According to r2SCAN+D4, CsSbSe$_{2}$ (P2$_{1}$/c, No. 14) has an atomic volume of 36.0 Å3/atom. Measurements on CsSbSe2 (P21/c) find a volume of 35.65 Å³/atom (diffraction). At the r2SCAN level, MoI$_{2}$ (Cmce, No. 64) shows an atomic volume of 38.0 Å3/atom. In the lab, MoI2 (Cmce) shows a volume of 34.64 Å³/atom (diffraction).